Computed values

When strontium hydroxide in Pnma is calculated with r²SCAN+rVV10, the mean linear thermal expansion at 300 K in the full quasi-harmonic approximation by r2SCAN is 22.2 10⁻⁶/K and the share of the other modes' expansion at 300 K that stiffening modes cancel, by r2SCAN is 9 %.
We ran PBE on Ag3F14 in I4/m and found that its largest atomic moment is 0.10 μB, its magnetisation is 0.04 T, its size of the spin polarisation at Fermi level is 97 % and its lead of parallel spins over the best other order is 12 meV per magnetic atom.
When AcCmO3 in Pnma is calculated with r²SCAN, the calculated band gap is 3.13 eV.
We ran PBE on 1T-ZrTe2 in P-3m1 and found that its net moment is 0.00 μB per atom.
When Rb2NiF5 in P4/mmm (transition: Néel) is calculated with r²SCAN+U fit to orders, mean field, the mean-field Néel temperature by the fit to orders is 285 K.
We ran r²SCAN on CsMn2Zn2As3 in P4mm and found that its density is 5.28 g/cm³, its energy above competing phases is -2 meV/atom and its cohesive energy is 2.84 eV/atom.
We ran HSE06 on TlAgS in Pnma and found that its calculated band gap is 1.08 eV.
When magnesium ditelluride in Pnnm is calculated with PBE, the density is 4.99 g/cm³, the energy above competing phases is 44 meV/atom and the cohesive energy is 2.65 eV/atom.
When KAuF4 in C2/m is calculated with r²SCAN, the calculated band gap is 3.14 eV.
We ran r²SCAN+rVV10 on RbAgLa2Se4 in R-3m and found that its net moment is 0.00 μB per atom.
We ran r²SCAN on K2Na8O5 in C2/m and found that its density is 2.39 g/cm³, its energy above competing phases is 35 meV/atom and its cohesive energy is 2.92 eV/atom.
When trivanadium heptoxide in P2_1/m is calculated with r²SCAN+U (remark: the magnetic order is undecided), the largest atomic moment is 0.79 μB, the magnetisation is 0.08 T and the lead of parallel spins over the best other order is 0.0 meV per magnetic atom.
When BaCoO2 in C2/c is calculated with r²SCAN, the energy of formation is -1.94 eV per atom.
We ran r²SCAN on barium nickel tantalate in P-3m1 and found that its calculated band gap is 3.15 eV.
We ran HSE06 on Rb2Ni3O4 in R-3m and found that its calculated band gap is 3.58 eV.
When BaCdSi in P-6m2 is calculated with r²SCAN, the net moment is 0.00 μB per atom.
When manganese(II) sulfate in I-42m (start: r²SCAN) is calculated with DFT (r²SCAN), the band gap of the r2SCAN run from which G0W0 starts is 4.12 eV.
We ran r²SCAN+rVV10 on K3Sb2Te3 in R3 and found that its mass that the first step takes up as O2 is 3.2 %.
We ran PBE on Rb3Mg2F7 in I4/mmm and found that its energy of formation is -3.15 eV per atom.
We ran HSE06 with 12% exact exchange on iron(III) oxide in C2 (share: 12) and found that its band gap by HSE06 with 12% exact exchange is 1.23 eV. In experiments on Fe2O3 (hematite (corundum type), R-3c), the band gap is 2.0 eV (literature experiment).
When TiI3Br in Pc is calculated with HSE06, the calculated band gap is 1.95 eV.
We ran r²SCAN+U on K2FeVF6 in I4/mmm and found that its net moment is 0.00 μB per atom.
We ran r²SCAN on ZrAuAl in F-43m and found that its calculated band gap is 0.74 eV.
When NaPr2RuO6 in P2_1/c is calculated with r²SCAN, the largest altermagnetic splitting is 0.12 eV, the mean altermagnetic splitting is 0.020 eV and the lead of the best altermagnetic order over the best other is 0.2 meV per magnetic atom.